Computed values

Compound; Symmetry; System; Method; Remark; Result; experimental value
CuZrO3; P21; -; r²SCAN; -; "largest atomic magnetic moment 0.58 μB; magnetization 0.00 T; energy change from FM to the most stable non-FM ordering -60 meV per magnetic atom"; -
Li23PdTe12; P-4m2, tetragonal; -; r²SCAN; -; mean atomic volume 22.8 Å3/atom; -
epsilon-ferric oxyhydroxide; -; -; r2SCAN+U+rVV10; -; "largest atomic magnetic moment 3.93 μB; magnetization 0.00 T; energy change from FM to the most stable non-FM ordering -190 meV per magnetic atom"; "FeO(OH) (Pnma): ordered moment 3.64 μB (for Fe, 64.8 K, neutron powder diffraction); FeO(OH) (goethite, Pnma): saturation magnetisation 0.0025 T (weak moment from uncompensated spins at vacancies)"
Cu3ZrO5; P21, monoclinic; -; r²SCAN; -; "mass density 6.16 g/cc; formation energy ΔE_cp relative to the most competing phases 41 meV atom⁻¹; E_coh per atom 5.23 eV atom⁻¹"; -
CsRuO4(O2)Cl; P-1, triclinic; -; r²SCAN; -; "mass density 2.68 g/cc; formation energy ΔE_cp relative to the most competing phases 49 meV atom⁻¹; E_coh per atom 3.68 eV atom⁻¹"; -
TlNdTe2; R-3m, rhombohedral; (0001) face, another cut of the same face; r2SCAN+rVV10; may be polar; surface energy σ 0.69 J/m²; -
HgSc2SiO6; P-1, triclinic; -; r2SCAN+rVV10; -; magnetic moment per atom 0.00 μ_B/atom; -
Ti2Nb3C; P-1, triclinic; -; r²SCAN; -; E_f -0.35 eV atom⁻¹; -
Cr2WN3; P63/mmc, hexagonal; -; r²SCAN; -; theoretical E_g 0.00 eV; -
NaMn3CrSe5; Ama2, orthorhombic; -; r²SCAN; -; E_f -0.95 eV atom⁻¹; -
CaIr3; P63/mmc, hexagonal; -; r²SCAN; -; "mass density 14.61 g/cc; formation energy ΔE_cp relative to the most competing phases 89 meV atom⁻¹; E_coh per atom 6.18 eV atom⁻¹; Fermi-level density of states 1.06 per eV per atom"; -
Ni3NbO6; P21/c; -; r2SCAN+U; -; "largest atomic magnetic moment 1.66 μB; magnetization 0.00 T; energy change from FM to the most stable non-FM ordering -40 meV per magnetic atom"; -